First-principles data

formula, symmetry, case, method, remark, result, observed
GaSBr, "Pmmn, orthorhombic", "free-standing 2D crystal, 2L", PBE0@PBE, -, calculated smallest direct gap 3.071 eV, -
LiCl, P63mc, "(11-20) surface, 11.8 Å film", DFT (PBE), -, electron affinity 1.7 eV, -
(112̄0)-oriented LaYO₃ surface, "P3̄m1, trigonal", 3.8 Å thick film, MACE-MPA-0 (machine-learned potential), -, surface formation energy 1.0 J/m2, -
(112̄0)-oriented wurtzite CuCl surface, "P6₃mc, hexagonal", 5.6 Å thick film, PBE+D3(BJ), -, ionization potential 5.5 eV, -
LaYC2I2, Cm, "sheet, 1 layer", PBE+D3(BJ), doubtful, work function Φ 4.5 eV, -
(112̄0)-oriented Hf₂Zr₂N₃ surface, "R3m, rhombohedral", 4.8 Å thick film, DFT (PBE), -, work function Φ 3.4 eV, -
PbBr2, Pnma, "sheet, 2 layers", DFT-LDA, -, electron affinity 4.7 eV, -
BiSb₃Te₆, "Pm, monoclinic", "free-standing 2D crystal, layer number N = 1", PBE+D3(BJ), -, electron affinity 4.2 eV, -
ZrCo₆Ge₆, "P3̄1m, trigonal", "Pb at the Ge position (site 3 of 3), sublattice concentration 1/18", DFT (PBE), -, unit cell dimension a 5.098 Å; length of lattice vector c 7.841 Å; mean dopant-site bond length (CN = 6) 2.581 Å; ΔV/V (per-atom volumes) 2.170 %, -
(100)-oriented HfNiSi₂ surface, "Pmn2₁, orthorhombic", 3.8 Å thick film, WC, -, average DOS within approximately ±0.2 eV of the Fermi level 0.416 states/eV per atom, -
Ge₅Si₂C, "P3m1, trigonal", "neutral Ge-on-C antisite, -0.5% biaxial strain in the (0001) plane of the ordered structure, 32-atom supercell, referenced to the pure elements", PET-OMAD-S (machine-learned potential), -, formation energy E_f -1.9 eV, -
GaAl₅P₃Sb₃, "P1, triclinic", "neutral Al vacancy (site 4 of 5), 24-atom cell, chemical potentials of the pure elements", r2SCAN+rVV10, doubtful: it includes the strain energy of another functional's geometry, formation energy E_f 2.0 eV, -
In₆PAs₃Sb₂, "P3m1, trigonal", "Sn at the In position (site 1 of 6), sublattice concentration 1/18", PET-OMat-S (machine-learned potential), -, ΔE_sub 0.3 eV, -
Ba₂ZrSnO₆, "P4/mmm, tetragonal", -, SCAN, -, calculated energy gap 2.5 eV, "BaZr0.5Sn0.5O3 (alloy, Pm-3m): band gap = 4.2 eV (UV-vis diffuse reflectance at room temperature)"
Sn₃Ge₂SiN₈, "Pm, monoclinic", "neutral Sn-on-Ge antisite (site 1 of 2), 28-atom cell, chemical potentials of the pure elements", r2SCAN+rVV10, doubtful: it includes the strain energy of another functional's geometry, formation energy E_f 0.5 eV, -
Ge₆Si, "P1, triclinic", "Ga at the Ge position (site 1 of 12), sublattice concentration 1/24", optB88-vdW, doubtful: it includes the strain energy of another functional's geometry, ΔE_sub 0.1 eV, -
(110)-oriented chalcopyrite CdSiAs₂ surface, "I4̄2d, tetragonal", 4.2 Å thick film, DFT (PBE), -, average nearest-neighbor distance 2.388 Å; slab thickness d between the centres of the outermost atoms 3.347 Å; shortest interatomic distance d_min 2.302 Å, -
orthorhombic OsB2, Pmmn, "neutral B vacancy, 24-atom cell", r2SCAN meta-GGA, -, average DOS within approximately ±0.4 eV of the Fermi level 0.174 states/eV per atom, -
Pt₅S₂Se₈, "P1, triclinic", "neutral S vacancy (site 1 of 2), 30-atom cell, chemical potentials of the pure elements", rev-vdW-DF2, doubtful: it includes the strain energy of another functional's geometry, formation energy E_f 2.2 eV, -
PdAu, "R3̄m, rhombohedral", "neutral Pd vacancy, +0.75% biaxial strain in the (0001) plane (cubic {111}), 32-atom supercell", DFT (PBEsol), "doubtful: the average over energy may be far from the value at the Fermi level itself, and can even change the other way", average DOS within approximately ±0.4 eV of the Fermi level 0.681 states/eV per atom, -
Na₃N, "P6/mmm, hexagonal", "O at the N position, 25% O-doped", r2SCAN meta-GGA, -, unit cell dimension a 4.376 Å; length of lattice vector c 4.738 Å; mean dopant-site bond length (CN = 8) 2.490 Å; ΔV/V (per-atom volumes) -0.946 %, -
H2ZnSiO4, Pm, "Al substituting for Si, 1 in 4", PET-OMat-S (machine-learned potential), -, ΔE_sub 0.1 eV, -
(100)-oriented In₃GaTe₂Se₂ surface, "C2, monoclinic", 12.2 Å thick film, DFT-LDA, -, electron affinity 4.6 eV, -
alpha-MgH₂, "P4₂/mnm, tetragonal", "Ga at the Mg position, sublattice concentration 1/16", r2SCAN meta-GGA, -, unit cell dimension a 4.472 Å; length of lattice vector c 2.996 Å; mean dopant-site bond length (CN = 6) 1.875 Å; ΔV/V (per-atom volumes) 0.221 %, -